Computed values

Q: What does GW (G₀W₀@HSE06) give for Cd4Zn4Se7Te (Pmm2) (sheared by +1.5% between the [001] and [100] axes)?
A: The calculated smallest direct gap is 1.780 eV.

Task: estimate the WC result for SiSn (P6_3mc) (remark: doubtful: the gap is so narrow that the bands may be crossed or inverted).
Answer: calculated smallest direct gap 0.097 eV

In experiments on unstrained SrTiO3 (perovskite, I4/mcm), the band gap is 3.26 eV (single crystal, 3 K, optical absorption).
Task: estimate the HSE06 result for tetragonal SrTiO3 (+0.75% biaxial strain parallel to (110)).
Answer: calculated smallest direct gap 3.320 eV, ΔE vs. the undeformed cell 1.329 meV atom⁻¹ and average in-plane stress (tensile positive) 2.849 GPa

Task: estimate the HSE06 result for BaLaBiZrO6 (R3).
Answer: calculated smallest direct gap 4.950 eV and 50th-percentile optical transition energy 9.137 eV